1T-palladium diselenide (No. 164), under uniaxial strain of +1% in the [0001] direction by PBEsol (remark: without LO-TO splitting) => highest Γ-point phonon frequency 226 cm-1 [observed: unstrained PdSe2 (orthorhombic puckered pentagonal layered, Pbca): highest zone-centre phonon = 271.5 cm⁻¹ (300 K, Raman)]
trigonal Ti₂MoC₂Si (No. 156) by PET-MAD-S 1.6 (machine-learned potential) (remark: without LO-TO splitting) => highest Γ-point phonon frequency 641 cm-1
hexagonal W₃Te₄ (No. 176), under uniaxial strain of -3% in the [1-100] direction by SOGGA => density of states within about 0.4 eV of the Fermi energy 0.546 states/eV per atom, E(ε) − E(0) 7.286 meV atom⁻¹, σ (uniaxial, tension positive) -3.437 GPa
monoclinic KLaTi₂O₆ (No. 12), under uniaxial strain of -1% in the [010] direction by PBEsol+DMFT => largest lasting magnetic moment of any d shell in the paramagnetic regime 0.042 Bohr magnetons, maximum instantaneous local moment of a d shell 1.203 Bohr magnetons
rhombohedral TlErTe₂ (No. 166) by PBEsol+SOC (remark: not the ground state; doubtful: the cells may be in different spin or electronic states, so their differences needn't come from the stated change) => density of states within about 0.2 eV of the Fermi energy 1.902 states/eV per atom, largest magnitude of the atomic orbital moment μL 3.172 Bohr magnetons
tetragonal ordered Zn₀.₅Cd₀.₂₅Hg₀.₂₅S (No. 111) by PBEsol (remark: doubtful) => mean electronic dielectric constant ε∞ 7.199, static refractive index n(0) averaged over directions 2.683
MgLu2SiO6 (R-3) by PBEsol => volume per atom 10.1 Å³/atom
tetragonal ordered Ga₀.₅Al₀.₅N (No. 129), (001)-plane biaxial strain: -0.8% by revTPSS => volume per atom 8.8 Å³/atom
trigonal ZrSn₂SSe₅ (No. 156) by r2SCAN+rVV10 => electron effective mass 0.44 m_0
hexagonal RbY₂TlSe₄ (No. 187) by DD-r2SCANH => computed bandgap 2.85 eV
trigonal KFeO₆Cl (No. 149) by MACE-MPA-0 (machine-learned potential) => volume per atom 15.1 Å³/atom
tetragonal PTe (No. 139) by HSE06 => computed bandgap 0.00 eV
Pb2O3 (P21/c), at 8 GPa by r2SCAN => computed bandgap 1.41 eV
orthorhombic TiCrSi₄C₆ (No. 25) by PBEsol => density of states within about 0.4 eV of the Fermi energy 0.261 states/eV per atom, spin polarization near the Fermi level 21.16 %, VRH shear modulus G 93.61 GPa, polycrystalline Young's modulus (Hill) 242.9 GPa, maximum local spin moment 0.931 Bohr magnetons, νH 0.297
orthorhombic Lu₂HfC₂ (No. 71) by HSE06 => computed bandgap 0.00 eV
monoclinic sulfuric anhydride (No. 14) by r2SCAN+rVV10 => computed bandgap 6.12 eV
α′-Ag₃In (No. 221), uniaxial [111] strain of +1%, laterally clamped by PBEsol => computed bandgap 0.00 eV
tetragonal Sc₂NiAl (No. 123), cell parameters taken from Sc₂NiIn by MS0 (remark: doubtful) => average Fermi velocity 4.771 10⁵ m/s
trigonal KGeSb (No. 156) by WC => lowest zone-centre optic mode frequency (negative when imaginary) 88.02 cm-1
trigonal ZrMoSe₃Te (No. 156) by LDA => E_f -0.76 eV atom⁻¹
PbSnSeS (Pmm2), +3% biaxial strain in the (100) plane by r2SCAN => distance from tin to the furthest atom in its first coordination sphere 3.421 angstrom, lattice strain Δd/d0 of the (100) planes -1.748 %
cubic Sr₂AgAl (No. 225), cell parameters taken from Sr₂AgZn by PBEsol+SOC => density of states within about 0.2 eV of the Fermi energy 0.794 states/eV per atom, average Fermi velocity 4.227 10⁵ m/s
tetragonal Tl₂PBi (No. 122) by revTPSS (remark: doubtful: it includes the strain energy of another functional's geometry) => E_f 0.31 eV atom⁻¹
monoclinic CsRbTlInO₄ (No. 10) by r2SCAN50 (remark: doubtful: it includes the strain energy of another functional's geometry) => energy relative to the composition-weighted average of Rb₂TlInO₄ and Cs₂TlInO₄ in their P2/m forms 1.164 meV atom⁻¹
tetragonal ZrTaSi (No. 129) by r2SCAN+SOC => computed bandgap 0.00 eV
rhombohedral La₂SbSe (No. 166) by PET-OMAD-S (machine-learned potential) => elastic constant C44 51.65 GPa, νH 0.312, longitudinal wave velocity of the polycrystalline aggregate 3.875 km/s, shear sound speed (polycrystalline) 2.025 km/s, θD from the mean sound velocity 215.5 K
cubic LiTaIrAl (No. 216), P = 8 GPa by PBEsol (remark: doubtful) => mean electronic dielectric constant ε∞ 20.84, static refractive index n(0) averaged over directions 4.565
tetragonal ordered Sn₀.₈₇₅Ge₀.₁₂₅ (No. 121) by PBEsol => unit-cell parameter a 8.105 angstrom, c-axis length 6.306 angstrom, volumetric mass density 7.244 g/cm^3, mean nearest-neighbour distance 2.902 angstrom
Cu2Al2S3Te (C2), +2.25% biaxial strain in the (100) plane, other dimensions held by PBEsol => E(ε) − E(0) 10.11 meV atom⁻¹, mean in-plane stress σ∥ (positive = tensile) 3.426 GPa
beta-tellurium(VI) oxide, (11-20)-plane biaxial strain: -1.5% by GW (G0W0 from HSE06) => computed smallest direct gap 4.170 eV
monoclinic Ag₅H₄F (No. 12) by PBEsol => density of states within about 0.2 eV of the Fermi energy 0.086 states/eV per atom
Sr2PtH4 (I4/mmm), -2% biaxial strain in the (001) plane by LDA+SOC => lowest zone-centre optic mode frequency (negative when imaginary) 95.87 cm-1